Simulation summary

With rSCAN, we obtain for MgLaZn2In (I-4m2) (remark: doubtful: it includes the strain energy of another functional's geometry) a formation energy from the elements of -0.43 eV per atom.
Calculations on Ti5Cr (P-1) with GGA-PBEsol (remark: without LO-TO splitting) yield a top zone-centre optical mode of 264 1/cm.
Calculations on WSi5C6 (P3m1) with vdW-DF3-opt1 yield a cell volume per atom of 10.9 Å³/atom.
Calculations on Mg2NiPd (Fm-3m) (constrained to the Mg2NiCu lattice) with LDA (VWN) yield a density of states N(E) averaged over approximately EF ± 0.2 eV of 0.511 states/eV per atom, an average vF of 5.856 10⁵ m/s and a maximum atom-resolved spin moment of 0.000 μB.
With PET-MAD-S 1.6+D3(BJ) (machine-learned potential), we obtain for BeGaAlTe4 (I-4) ((001) plane strained biaxially by -0.8%) a cell volume per atom of 28.1 Å³/atom.
Calculations on ordered Cs0.5Rb0.5O (C222_1) with LDA yield a harmonic mean of the directional hole effective masses of 4.772 mₑ.
With GGA-PBEsol, we obtain for ZnTiO3 (zinc metatitanate) (P-1) ((001) plane strained biaxially by +1%) a cell volume per atom of 14.2 Å³/atom.
Calculations on Ba2HFCl2 (P-4m2) with AM05 yield a conduction-band effective mass of 0.59 mₑ.
Calculations on Sr2RuH6 (Fm-3m) with r²SCAN yield a cell volume per atom of 12.2 Å³/atom. Experiment gives Sr2RuH6 (Fm-3m) a volume of 12.19 Å³/atom (diffraction).
With r²SCAN, we obtain for PbMoF6 (R-3) (remark: doubtful: the cell isn't fully relaxed) a lowest q = 0 optical phonon frequency ν_opt (minus sign if imaginary) of -182.3 1/cm.
Calculations on scheelite-type calcium tungstate (-1.5% uniaxial deformation along [001]) with HSE (remark: without LO-TO splitting) yield a top zone-centre optical mode of 949 1/cm. As measured, unstrained CaWO4 (I41/a) has a highest zone-centre phonon of 910 cm⁻¹ (spontaneous Raman).
Calculations on MgBiO3 (R3) with MS0 yield a formation energy from the elements of -1.73 eV per atom.
Calculations on ordered CuS0.5Te0.5 (P-4m2) ((100) plane strained biaxially by +0.8%) with GGA-PBEsol yield a bulk resistivity at room temperature of 26.1 μΩ-cm.
Calculations on La3ScO6 (R-3) with SG4 yield a cell volume per atom of 16.1 Å³/atom.
With SCAN, we obtain for LaHF2 (R3m) a calculated band-gap energy of 4.93 eV.
Calculations on α-W2C (P-3m1) with GGA-PBEsol yield a ρ0λ within the basal plane of 8.299 10⁻¹⁶ Ω m² and an out-of-plane (c-axis) ρλ product of 5.777 10⁻¹⁶ Ω m².
Calculations on Hf2ZrSe3Te3 (P31m) with HISS+SOC (remark: doubtful: it includes the strain energy of another functional's geometry) yield a ΔE_mix vs. P3m1 ZrSeTe and P3m1 HfSeTe of -0.076 meV/atom.
With GGA-PBEsol, we obtain for Al4N3P (Cm) a GH of 81.70 GPa, a modulus of elasticity (Hill average) of 208.1 GPa, a Hill-averaged Poisson ratio of 0.273, a Vickers hardness (empirical model) of 12.34 GPa, a polycrystalline longitudinal sound velocity of 9.342 km s⁻¹ and a speed of sound (shear waves, polycrystal) of 5.217 km s⁻¹.
Calculations on GaGeP (P3m1) (strained +1.5% in shear between [0001] and [11-20]) with Hartree-Fock+SOC yield an energy difference ΔE with respect to the unstrained lattice of 0.956 meV/atom and a σ_shear of 0.921 GPa.
With r²SCAN, we obtain for ZnSnSb2 (I-42d) (+1.2% biaxial strain in the (001) plane) a cell volume per atom of 31.9 Å³/atom.
With GGA-PBEsol, we obtain for SrCaZnS3 (C2/c) (remark: without LO-TO splitting) a top zone-centre optical mode of 300 1/cm.
Calculations on GeSi4 (I-4m2) (at 1 GPa) with PET-OMAD-S (machine-learned potential) (remark: without LO-TO splitting) yield a top zone-centre optical mode of 495 1/cm.
With HSE, we obtain for ZrMoN (P31m) (remark: doubtful: it includes the strain energy of another functional's geometry) a formation energy from the elements of -0.86 eV per atom.
Calculations on CuGa3P2S2 (P-4m2) with r²SCAN+D3(BJ)-ATM yield a cell volume per atom of 19.2 Å³/atom.
Calculations on Na2Rh (Fm-3m) (at 3 GPa) with HSE (remark: doubtful: a missing or small moment may come from starting with too little spin, or none) yield a magnetic moment of 0.00 μB/atom.
Calculations on Sc6BCSn2 (Fm-3m) with GGA-PBEsol yield a calculated band-gap energy of 0.00 eV.
Calculations on In2ZrN2 (R-3m) with HSE06+D3(BJ) (remark: doubtful: the k-points may have missed a band edge, or a crossing of bands) yield a calculated minimum direct energy gap of 0.667 eV.
Calculations on CdInSbTe (R3m) with LDA yield a formation energy from the elements of -0.23 eV per atom.
With TPSS, we obtain for MnPd2In (Fm-3m) a density of states N(E) averaged over approximately EF ± 0.2 eV of 0.468 states/eV per atom, an average vF of 7.233 10⁵ m/s, a near-EF spin polarization of -21.75 % and a maximum atom-resolved spin moment of 3.921 μB. As measured, MnPd2In (Fm-3m) has an ordered moment of 4.3 μB (powder, for Mn, neutron diffraction).
Calculations on SrNiSi (P4/nmm) (-0.5% biaxial strain in the (001) plane) with HSE yield a density of states N(E) averaged over approximately EF ± 0.2 eV of 0.497 states/eV per atom, an energy difference ΔE with respect to the unstrained lattice of 0.162 meV/atom and an average in-plane normal stress (+ tensile, − compressive) of -0.456 GPa.
With PBEsol on HSE06 bands with spin–orbit coupling, we obtain for HfAuGa (F-43m) ((001) plane strained biaxially by +1%) a spherically averaged electron mobility μn (300 K) of 309.5 cm2/V·s, an electron mobility (strain-plane average, 300 K) of 357.5 cm2/V·s, a μe,⊥(300 K) along the strain-plane normal of 213.5 cm2/V·s, a μp at 300 K (isotropic average) of 91.53 cm2/V·s, a ⟨μh⟩ in the strained plane (300 K) of 86.92 cm2/V·s and a hole mobility μ⊥ at 300 K (perpendicular to the strain plane) of 100.8 cm2/V·s.
With PET-MAD-S 1.6 (machine-learned potential), we obtain for ordered ZnSe0.75Te0.25 (Cm) a cell volume per atom of 24.2 Å³/atom.